- Hf2GaN (P63/mmc), +1.5% uniaxial strain along [1-100], other dimensions held: PBEsol E(ε) − E(0) 3.201 meV atom⁻¹, applied uniaxial stress (σ > 0 for tension) 4.464 GPa
- PdNiSi2 (P4/mmm): vdW-DF-cx N(E) within ~0.2 eV of EF 0.381 states/eV per atom, ⟨vF⟩ 6.285 10⁵ m/s
- PbCdSSe (P3m1): HSE06 calculated band gap 2.02 eV
- hcp Co (P63/mmc), +4.5% shear strain between [1-100] and [0001]: PET-OMat-S (machine-learned potential) (remark: without LO-TO splitting) top zone-centre optical mode 271 cm^-1
- In2MgS4 (P-42m): PBEsol+D3(BJ) (remark: without LO-TO splitting) top zone-centre optical mode 372 cm^-1
- NbVF6 (I4/mmm): HISS net magnetic moment μ 0.00 μ_B/atom
- HfOY3 (Pm-3m): r²SCAN E_form -1.12 eV per atom
- MgO4Ru (Pnc2), (001)-plane biaxial strain: -0.8%: PBEsol V/N 10.4 Å3/atom
- Br3CaCl3SbTl (P1): PET-OMAD-S (machine-learned potential) Hill shear modulus 5.07 GPa, aggregate Young's modulus Y (VRH) 13.67 GPa, Γ-point frequency of the computational cell's topmost phonon branch 234.8 cm^-1, CaTlSbCl6–CaTlSbBr6 mixing energy (P312 endmembers as reference) 0.411 meV atom⁻¹, Poisson's ratio (Voigt–Reuss–Hill average) 0.348, longitudinal acoustic velocity (polycrystalline average) 2.358 km s⁻¹
- BiEr2Te (R-3m): MS-PBEl N(E) within ~0.2 eV of EF 2.906 states/eV per atom, ⟨vF⟩ 0.568 10⁵ m/s, spin polarisation in the vicinity of the Fermi level -94.82 %, highest spin magnetic moment among all atomic sites 2.548 Bohr magnetons
- I4LiSc (P2/m): r²SCAN calculated band gap 1.88 eV
- CdInLaY (F-43m): MS2 E_form -0.48 eV per atom
- BaYPd2P2 (P-3m1): LDA V/N 20.4 Å3/atom
- BeCd2STe2 (P63mc): PBEsol (remark: doubtful: two programs disagree under PBEsol) lattice thermal conductivity in the c direction at 300 K 1.438 W/(m K)
- CsCo2P2 (I4/mmm), -1.6% uniaxial strain along [001]: LDA N(E) within ~0.2 eV of EF 0.548 states/eV per atom
- CaRu2Si2Sr (P4mm): TPSS N(E) within ~0.4 eV of EF 0.431 states/eV per atom
- AuBrCO (Pmmn): r2SCAN+D3(BJ) V/N 24.5 Å3/atom
- Pb6S2Se3Te (Amm2): PBEsol Γ-point frequency of the computational cell's topmost phonon branch 181.6 cm^-1
- cubic BaSi2, +1.5% axial strain in the [001] direction: vdW-DF3-opt2 lowest zone-center optical phonon frequency (negative if imaginary) 55.66 cm^-1
- CNbSe2Ta (P3m1): rVV10 V/N 17.8 Å3/atom
- wurtzite AsGa (P63mc): HSE06 calculated band gap 1.28 eV [experimental value: AsGa (F-43m): band gap = 1.42 eV (300 K)]
- rhombohedral BiAlO3 (R3c): PBEsol Hill shear modulus 81.96 GPa, aggregate Young's modulus Y (VRH) 206.1 GPa, elastic stiffness c11 308.6 GPa, elastic stiffness c12 121.9 GPa, elastic stiffness c13 52.47 GPa, elastic stiffness c33 232.8 GPa
- Co4Ge4NbTa3 (P-43m), +0.5% axial strain in the [110] direction: PBEsol (remark: without LO-TO splitting) top zone-centre optical mode 318 cm^-1
- Hf2SSe3 (C2/m): r2SCAN+D3(BJ) reciprocal of the direction-averaged inverse hole effective mass 0.284 m_e, Hill shear modulus 24.53 GPa, aggregate Young's modulus Y (VRH) 59.44 GPa, Poisson's ratio (Voigt–Reuss–Hill average) 0.211
- CdO5Sn4 (I-4m2), same cell size and shape as CdZn4O5: mTASK N(E) within ~0.2 eV of EF 0.198 states/eV per atom
- AlCr6Si (P4/mmm): r²SCAN (remark: doubtful) volumetric mass density 5.978 g/cc, avg. NN distance rNN 2.540 Å, a-axis length 4.129 Å, c 5.980 Å, mean distance between the chromium site and the 12 closest atoms 2.673 Å
- InNb3 (P4/mmm): r2SCAN+rVV10 V/N 18.7 Å3/atom [experimental value: InNb3 (Pm-3n): volume = 18.64 Å³/atom (diffraction)]
- ClO6PtRb (P312): optB88-vdW calculated band gap 0.88 eV
- CdHg2Zn2Se5 (I-4m2), +2% biaxial strain in the (001) plane, other dimensions held: Stillinger-Weber (force field) (remark: without LO-TO splitting) top zone-centre optical mode 308 cm^-1
- As2In4NP (Amm2): PBEsol V/N 23.9 Å3/atom
- rock-salt GaTe (Fm-3m), -1% uniaxial strain along [111]: PBEsol N(E) within ~0.2 eV of EF 0.388 states/eV per atom, ⟨vF⟩ 11.73 10⁵ m/s, E(ε) − E(0) 0.312 meV atom⁻¹, applied uniaxial stress (σ > 0 for tension) -0.447 GPa
- PbSi3 (Fmm2): r²SCAN B0 63 GPa